{"formula": "In2Ga2P3Sb", "sg": "Cmm2", "case": "Ima2 order", "xc": "PET-OMat-S+D3(BJ) (machine-learned potential)", "bulk elastic modulus [GPa]": 63}
{"formula": "B3 magnesium sulfide", "xc": "PET-OMat-S+D3(BJ) (machine-learned potential)", "bulk elastic modulus [GPa]": 60, "experiment": "MgS (Fm-3m): bulk modulus 78.9 GPa (powder, high-pressure equation of state)"}
{"formula": "rock-salt InSe", "sg": "Fm-3m", "xc": "PBE", "bulk elastic modulus [GPa]": 50, "experiment": "bulk modulus 51.2 GPa (rock-salt, high-pressure phase, extrapolated to zero pressure, powder XRD)"}
{"formula": "diamond-cubic germanium", "xc": "PBE", "bulk elastic modulus [GPa]": 60, "experiment": "bulk modulus 75 GPa (diamond, 300 K)"}
{"formula": "hexagonal diamond silicon", "sg": "P63/mmc, No. 194", "xc": "r2SCAN+rVV10", "bulk elastic modulus [GPa]": 98, "experiment": "Si (diamond structure, Fd-3m): bulk modulus 102 GPa (single crystal)"}
{"formula": "rhombohedral TlGa3AlAs5", "sg": "R3m, No. 160", "xc": "GFN1-xTB (tight binding)", "bulk elastic modulus [GPa]": 50}
{"formula": "orthorhombic chromium tantalate", "sg": "Cmmm, No. 65", "xc": "PBE", "bulk elastic modulus [GPa]": 213, "experiment": "CrTaO4 (alloy, P42/mnm): bulk modulus 181 GPa"}
{"formula": "monoclinic magnesium metagermanate", "sg": "C2/m, No. 12", "xc": "MACE-MPA-0 (machine-learned potential)", "bulk elastic modulus [GPa]": 120, "experiment": "MgGeO3 (ilmenite, R-3): bulk modulus 187 GPa (powder, isothermal, K' assumed 4, cubic anvil press XRD)"}
{"formula": "tetragonal Ga2AlP2As", "sg": "I-4m2, No. 119", "case": "constrained to the In2AlP2As lattice", "xc": "MACE-MPA-0 (machine-learned potential)", "bulk elastic modulus [GPa]": 34}
{"formula": "trigonal NiCuAl3", "sg": "P3m1, No. 156", "xc": "PET-OMat-S (machine-learned potential)", "bulk elastic modulus [GPa]": 120}
{"formula": "rhombohedral Ru3Zr2N5", "sg": "R-3m, No. 166", "xc": "PET-OMat-S (machine-learned potential)", "bulk elastic modulus [GPa]": 286}
{"formula": "cesium tin(IV) iodide double perovskite", "xc": "r2SCAN", "bulk elastic modulus [GPa]": 10}
{"formula": "trigonal Na3ClI2", "sg": "P-3m1, No. 164", "xc": "SevenNet-0 (machine-learned potential)", "bulk elastic modulus [GPa]": 17}
{"formula": "rhombohedral HgZnSSe", "sg": "R3m, No. 160", "xc": "PBEsol", "bulk elastic modulus [GPa]": 62}
{"formula": "orthorhombic Co3Pt3Al2", "sg": "Fmmm, No. 69", "xc": "EAM (force field)", "remark": "doubtful: it relaxed to a cell whose proportions differ from the given one's by over 8%", "bulk elastic modulus [GPa]": 197}
{"formula": "AgPb", "sg": "Pm-3m", "xc": "r2SCAN", "bulk elastic modulus [GPa]": 61}
{"formula": "tetragonal RuCo2NiSi8", "sg": "P4/mmm, No. 123", "xc": "GFN1-xTB (tight binding)", "remark": "doubtful: it relaxed to a cell whose proportions differ from the given one's by over 8%", "bulk elastic modulus [GPa]": 132}
{"formula": "trigonal YCd2Si2", "sg": "P-3m1, No. 164", "xc": "PET-OMat-S (machine-learned potential)", "bulk elastic modulus [GPa]": 66}
{"formula": "bcc iron", "sg": "Im-3m, No. 229", "xc": "PBEsol", "bulk elastic modulus [GPa]": 214, "experiment": "bulk modulus 169.8 GPa (293 K, soft)"}
{"formula": "cubic Al4P3N", "sg": "P-43m, No. 215", "xc": "PBE+D3", "bulk elastic modulus [GPa]": 103}
{"formula": "cubic lead zirconate", "sg": "Pm-3m, No. 221", "case": "P = 5 GPa", "xc": "PBEsol", "bulk elastic modulus [GPa]": 191, "experiment": "PbZrO3 (orthorhombic (I), Pbam): bulk modulus 154 GPa (Birch-Murnaghan fit with K' fixed at 4, high-pressure X-ray diffraction)"}
{"formula": "Nb2CrSi6", "sg": "C222", "xc": "PET-OMat-S (machine-learned potential)", "bulk elastic modulus [GPa]": 177}
{"formula": "tetragonal BaPbHf2O6", "sg": "P4/mmm, No. 123", "xc": "PBEsol", "bulk elastic modulus [GPa]": 173}
{"formula": "orthorhombic BAl3PSbAs2", "sg": "Amm2, No. 38", "xc": "PET-OMat-S (machine-learned potential)", "bulk elastic modulus [GPa]": 74}